Calculated properties

Compound	Symmetry	Case	Theory	Result	experiment
Au2CuSn3	C2/m, no. 12	-2% axial strain in the [010] direction	MACE-MPA-0 (machine-learned potential)	elastic strain energy 1.122 meV atom⁻¹; uniaxial stress (tension positive) -0.780 GPa	-
YInTe2Cl2	-	two-dimensional crystal, isotropic in-plane strain of +4.8%	hybrid DFT (HSE06)	calculated minimum direct energy gap 2.705 eV	-
Cd3SnS2Se2	P3m1, no. 156	-	hybrid DFT (HSE06)	calculated E_gap 1.57 eV	-
alpha-CuInSe2	-	+2.25% [100]/[001] shear strain	hybrid DFT (HSE06)	calculated E_gap 0.73 eV	unstrained CuInSe2 (chalcopyrite, I-42d): band gap = 1.04 eV (single crystal, 300 K, spectroscopic ellipsometry)
BiAsSTe2	R3m	-	r2SCAN+D3(BJ)	mass per unit volume 6.785 g cm⁻³; mean nearest-neighbour distance 2.882 Å; length of lattice vector a 4.072 Å; length of lattice vector c 58.40 Å; average As-site bond length (6 nearest neighbors) 2.754 Å	-
Cu2CoPtAl4	Cmmm, no. 65	biaxially strained by -2% in the (100) plane	DFT-PBEsol	density of states N(E) averaged over approximately E_F ± 0.2 eV 0.389 states/eV per atom; spin polarization near the Fermi level -9.79 %; largest atomic spin magnetic moment 0.317 μB; elastic strain energy 2.690 meV atom⁻¹; direction-averaged in-plane stress σ_ip (positive for tension) -1.426 GPa	-
hexagonal close-packed Li	-	biaxially strained by +3.6% in the (11-20) plane	optB88-vdW	minimum optical phonon frequency ω_min at the Γ point (imaginary modes negative) 109.3 1/cm	-
In2GaAlO6	P-6m2, no. 187	biaxially strained by -0.75% in the (0001) plane	DFT-PBEsol	elastic strain energy 1.506 meV atom⁻¹; direction-averaged in-plane stress σ_ip (positive for tension) -2.524 GPa	-